Simulation summary

rhombohedral Cd₂HgZn₂S₅ (space group R3m, rhombohedral), (11-20)-oriented surface, 6.1 Å film by DFT-PBE → conduction band minimum below the vacuum level 4.3 eV
trigonal ordered Mg₀.₅Zn₀.₅O (space group P3m1, trigonal), (11-20)-oriented surface, 8.2 Å film by HSE06@PBE → conduction band minimum below the vacuum level 3.4 eV
Bi2SeTe2, sheet by revPBE+D3(BJ) → conduction band minimum below the vacuum level 4.4 eV
wurtzite SiC, (10-10)-oriented surface, 8.0 Å film, hydrogen-capped by DFT-PBE → conduction band minimum below the vacuum level 2.0 eV
Janus PtSSe (space group P3m1), sheet, 3 layers by optB88-vdW (remark: doubtful) → conduction band minimum below the vacuum level 5.7 eV
orthorhombic SnSe (space group Pnma, orthorhombic), freestanding sheet, 4 layers by DFT (LDA) → conduction band minimum below the vacuum level 4.0 eV; vs expt.: SnSe (orthorhombic (GeS-type, Pnma)): electron affinity = 4.03 eV ((100) face, photoemission plus optical absorption)
In2SeS (space group R3m), sheet, 3 layers by PBE+D3(BJ) (remark: doubtful) → conduction band minimum below the vacuum level 5.0 eV
ZnTe, (10-10)-oriented slab, about 11 Å thick by DFT-PBE → conduction band minimum below the vacuum level 3.6 eV
trigonal PbSi₅C₆ (space group P31m, trigonal), (10-10)-oriented surface, 4.8 Å film by HSE06@PBE → conduction band minimum below the vacuum level 5.0 eV
Zn2SSe (space group R3m), (11-20) surface, 7.9 Å film by WC → conduction band minimum below the vacuum level 3.9 eV
Ge5S2Te3 (space group Cm), (010) surface, 8.0 Å film by HSE06@PBE → conduction band minimum below the vacuum level 3.8 eV
rhombohedral CoAlO₃ (space group R-3, rhombohedral), (0001)-oriented surface, 8.6 Å film by SCAN → conduction band minimum below the vacuum level 5.5 eV
InN (space group F-43m), (110) surface, 3.6 Å film by DFT (LDA) → conduction band minimum below the vacuum level 4.7 eV; vs expt.: InN (P63mc): electron affinity = 5.8 eV (approximate value)
antifluorite Li2S (space group Fm-3m), (111) surface, 13.2 Å film by DFT-PBEsol → conduction band minimum below the vacuum level 1.2 eV
orthorhombic CaCdF₄ (space group Pmmn, orthorhombic), (100)-oriented surface, 7.8 Å film by PBEsol+D3 → conduction band minimum below the vacuum level 3.0 eV
α-AgGaO2 (space group R-3m), (11-20) surface, 9.0 Å film by HSE06@PBE → conduction band minimum below the vacuum level 4.3 eV
monoclinic Al₆As₅P (space group Cm, monoclinic), (010)-oriented surface, 18.1 Å film by PBE+D3(BJ) → conduction band minimum below the vacuum level 4.2 eV
hexagonal BN (space group P-6m2, hexagonal), freestanding sheet, 3 layers by HSE06@PBE → conduction band minimum below the vacuum level 0.9 eV; vs expt.: BN (cubic, F-43m): electron affinity = -0.3 eV
N-melilite (Y₂Si₃N₄O₃), (100)-oriented surface, 3.8 Å film by DFT-PBE → conduction band minimum below the vacuum level 2.4 eV
orthorhombic MgSiN2 (space group Pna21), (100) surface, 8.0 Å film by PBE0@PBE → conduction band minimum below the vacuum level 2.0 eV
monoclinic NaN₃, (100)-oriented surface, 17.7 Å film by HSE06@PBE → conduction band minimum below the vacuum level 0.9 eV
InGaSb2 (space group P3m1), (11-20) surface, 6.7 Å film by DFT-PBE → conduction band minimum below the vacuum level 4.2 eV
berndtite (SnS₂) (space group P-3m1, trigonal), freestanding sheet, 4 layers by PBE+D3(BJ) → conduction band minimum below the vacuum level 5.2 eV; vs expt.: SnS2 (P-3m1): electron affinity = 4.16 eV (single crystal, 300 K, slight surface contamination, possible band bending, XPS and IPES)
monoclinic BiSb₃Se₂Te₄ (space group Cm, monoclinic), (010)-oriented surface, 8.4 Å film by DFT (LDA) → conduction band minimum below the vacuum level 4.4 eV